formula; space group; case; theory; remark; result; measured
CaFeAuSi₂; No. 119; -; PET-OMat-S (machine-learned potential); "not the ground state; without LO-TO splitting"; highest phonon wavenumber at q = 0 (without LO–TO splitting) 388 cm-1; -
CaCd₂P₂; No. 164; ε_biax = +1% in the (0001) plane; DFT-PBEsol; -; volume per atom 22.0 Å³/atom; unstrained CaCd2P2 (P-3m1): volume 22.28 Å³/atom (diffraction)
Y₃ZnGa₂; No. 139; ε_biax = -3% in the (001) plane; SevenNet-0 (machine-learned potential); -; volume per atom 22.7 Å³/atom; -
NbRuCo; P63/mmc; -; HSE12; -; "elastic constant C33 483.1 GPa; elastic constant C44 109.4 GPa; Poisson's ratio from the Hill-averaged bulk and shear moduli 0.295; vL (polycrystal) 6.660 km s⁻¹; vt (polycrystal) 3.592 km s⁻¹; elastic Debye temperature θD 503.7 K"; -
RhNi2Pt2; C2/m; -; PBEsol+SOC; -; "electronic density of states near the Fermi level (within about 0.2 eV) 1.656 states/eV per atom; largest local magnetic moment (spin contribution) 0.576 Bohr magnetons; maximum absolute local orbital moment 0.037 Bohr magnetons"; -
Mg₂C; No. 225; ε_biax = -0.75% in the (001) plane; DD-r2SCANH; -; calculated band gap 1.65 eV; -
Hf₃NiO; No. 63; in the Hf₃NiN lattice; DFT-PBEsol; -; "electronic density of states near the Fermi level (within about 0.2 eV) 0.665 states/eV per atom; Hill-averaged shear modulus GH 84.98 GPa; VRH Young's modulus 220.0 GPa; Poisson's ratio from the Hill-averaged bulk and shear moduli 0.294; vL (polycrystal) 4.672 km s⁻¹; vt (polycrystal) 2.521 km s⁻¹"; -
ZrSc₂Pt₃Cd₃; No. 38; -; DFT-r2SCAN; -; "calculated density 10.59 g cm⁻³; mean NN distance 2.781 Å; a-axis lattice constant 3.535 Å; b-axis lattice constant 12.98 Å; length of lattice vector c 7.543 Å; Cd-site bond length averaged over the 4 nearest neighbours 2.735 Å"; -
Gd2CoAl4Sn2; I4/mmm; -; DFT-PBEsol; -; "calculated density 6.586 g cm⁻³; mean NN distance 2.703 Å; a-axis lattice constant 4.260 Å; length of lattice vector c 19.97 Å; Sn-site bond length averaged over the 9 nearest neighbours 3.002 Å"; -
Y₃NbO₇; No. 63; ε_biax = +0.8% in the (001) plane; GW (G₀W₀@r2SCAN); -; calculated direct gap Eg,dir 4.931 eV; -
VWS₂Se₂; No. 164; -; rVV10; -; lowest Γ-point phonon frequency excluding acoustic modes (imaginary reported as negative) 15.66 cm-1; -
B₅AlN₄P₂; No. 146; ε_biax = +1% in the (0001) plane; DFT-HSE06; -; volume per atom 9.0 Å³/atom; -